First-principles data

Mn3Sb, thin (111)-oriented layer, ≈9 Å thick, Mn → Rh substitution at the outermost Mn sites
functional: r²SCAN
net magnetization: 1.20 μB/atom

Co4Ni8Cu (C2/m, No. 12), (100) face, thickness t = 3.9 Å
functional: r²SCAN
net magnetization: 1.12 μB/atom

trirutile Cr2TeO6, (001) face, thickness t = 4.6 Å
functional: r²SCAN
net magnetization: 0.67 μB/atom

HfZr3Ti4Mn4Ru4 (P-43m)
functional: PBEsol
net magnetization: 0.06 μB/atom

SmTiGe (I4/mmm, No. 139)
functional: LDA
net magnetization: 2.07 μB/atom

FeCo2Ni (P4mm, No. 99), (110) face, thickness t = 3.5 Å
functional: r²SCAN
net magnetization: 1.91 μB/atom

Fe5Pt3PdNi (P4mm, No. 99), (110) face, thickness t = 3.8 Å
functional: r²SCAN
net magnetization: 1.90 μB/atom

Mn4Co3Ni (P4/mmm), (110) surface, 4.0 Å film
functional: r2SCAN+rVV10
net magnetization: 2.93 μB/atom

NiFe (I41/amd, No. 141)
functional: HSE12s
net magnetization: 2.09 μB/atom
measured: NiFe (alloy, Fm-3m): saturation moment per atom 1.64 μB (magnetic induction)

MnBiS2Cl (Pnma), (010) surface, 7.7 Å film
functional: r²SCAN
remark: not the ground state
net magnetization: 1.00 μB/atom

TaCo4Al3 (I4/mmm, No. 139), (100) face, thickness t = 4.1 Å
functional: HSE06
net magnetization: 0.66 μB/atom

Mn5B2Ga (I4/mcm)
functional: LDA
net magnetization: 0.97 μB/atom

Y3MnAl3Ge2 (P-62m, No. 189), (10-10) face, thickness t = 6.0 Å
functional: MS0
remark: not the ground state
net magnetization: 0.38 μB/atom

Mg4CuO5 (I4/mmm, No. 139), (110) face, thickness t = 8.4 Å
functional: r2SCAN+D4
net magnetization: 0.10 μB/atom

Ni5Sn (Cmmm, No. 65)
functional: r²SCAN
remark: doubtful
net magnetization: 0.31 μB/atom

Ni5Si (Pmmn)
functional: HSE03
net magnetization: 0.48 μB/atom

Pt4Ni (C2/m)
functional: PBEsol
net magnetization: 0.28 μB/atom

Ru2Co3Ni5Ag6 (P1)
functional: HSE06
net magnetization: 0.92 μB/atom

Rb2VCl3F (Immm), (100) surface, 8.4 Å film
functional: r2SCAN+D3(BJ)-ATM
remark: not the ground state
net magnetization: 0.43 μB/atom

CoAgAl2 (P-3m1, No. 164)
functional: PBEsol
net magnetization: 0.16 μB/atom

RbMgCrF6 (P312, No. 149)
functional: TASK
net magnetization: 0.33 μB/atom

Co3Cu4 (Imm2, No. 44), (010) face, thickness t = 8.9 Å
functional: BLYP
net magnetization: 0.70 μB/atom

RbCo2Se2 (I4/mmm)
functional: HSE12s
net magnetization: 1.00 μB/atom

CoO (P63mc)
functional: PBEsol
remark: not the ground state
net magnetization: 0.57 μB/atom